Computed values

Zn$_2$SSe [R3m] | DFT (PBEsol) | ΔH$_f$ -0.74 eV per atom
hafnium titanium molybdenum nitride (HfTi$_2$Mo$_3$N$_6$) [P3m1] | SCAN | ΔH$_f$ -1.06 eV per atom
lead lanthanum tantalum oxide (Pb$_3$LaTa$_3$O$_{12}$) [R3m], under uniaxial strain of -1% in the [0001] direction | DFT (PBEsol) | cell length a 5.673 angstrom | lattice constant c 26.75 angstrom | calculated density 9.990 g/cm^3 | average nearest-neighbor distance 2.059 angstrom | minimum first-shell distance around Pb 2.412 angstrom | maximum first-shell Pb–neighbour separation r$_{max}$ 2.979 angstrom
cobalt zinc fluoride (Co$_3$ZnF$_8$) [P2/m] | DFT (PBE) | magnetic moment 0.75 Bohr magnetons per atom
V-Hf compound VHf [Pm-3m] | DFT (PBE) (remark: not the ground state) | magnetic moment 1.13 Bohr magnetons per atom
TiSn2S5Se [P3m1], +2.25% uniaxial strain along [0001] | PBE+D3(BJ) | atomic volume 21.9 Å³ per atom
hafnium zirconium silicide (Hf$_3$Zr$_5$Si$_8$) [Pm], at the lattice parameters of Hf$_3$Ti$_5$Si$_8$ | DFT (PBE) | average nearest-neighbor distance 2.521 angstrom | average distance from the Zr site to its 7 nearest neighbors 2.690 angstrom
niobium zirconium titanium oxide (NbZrTi$_2$O$_8$) [Imm2] | LAK | highest spin moment of any atom 0.363 Bohr magnetons
tantalum oxide (Ta$_2$O$_5$) [Cmmm], -0.8% biaxial strain parallel to (001) | DFT (r2SCAN) | theoretical direct band gap 3.263 eV; vs experiment: unstrained Ta2O5 (Amm2): band gap = 4.0 eV (powder, diffuse reflectance)
magnesium zinc oxide (MgZn$_3$O$_4$) [P3m1] | DFT (r2SCAN) | cell length a 3.252 angstrom | lattice constant c 10.36 angstrom | calculated density 4.978 g/cm^3 | average nearest-neighbor distance 1.973 angstrom
InGaPSb [P3m1], +1.2% biaxial strain in the (0001) plane | PET-OMat-S (machine-learned potential) | energy relative to the unstrained structure 2.846 meV atom⁻¹ | average of the two in-plane principal stresses (tension taken as positive) 1.323 GPa
VGe$_2$Bi [R3m] | DFT (PBE) | mean density of states in a window of roughly ±0.2 eV centred on E$_F$ 0.636 states/eV per atom | average band velocity magnitude at E$_F$ 2.946 10⁵ m/s | spin polarisation in the vicinity of the Fermi level -0.63 % | highest spin moment of any atom 1.201 Bohr magnetons
Lu$_2$AsN$_2$ [I4/mmm], at 2 GPa | DFT (r2SCAN) | cell length a 3.533 angstrom | calculated density 9.237 g/cm^3 | average nearest-neighbor distance 2.395 angstrom | average distance from the Lu site to its 4 nearest neighbors 2.202 angstrom
cubic GdNiSb | DFT (r2SCAN) | highest spin moment of any atom 7.032 Bohr magnetons
CoNi$_3$GeSi$_3$ [Pm], +2% biaxial strain parallel to (001) | DFT (PBEsol) (remark: doubtful: the average over energy may be far from the value at the Fermi level itself, and can even change the other way) | mean density of states in a window of roughly ±0.2 eV centred on E$_F$ 0.296 states/eV per atom
cubic BaRuO$_3$ | DFT (PBE) | atomic volume 13.2 Å³ per atom; vs experiment: BaRuO3 (R-3m): volume = 13.78 Å³/atom (diffraction)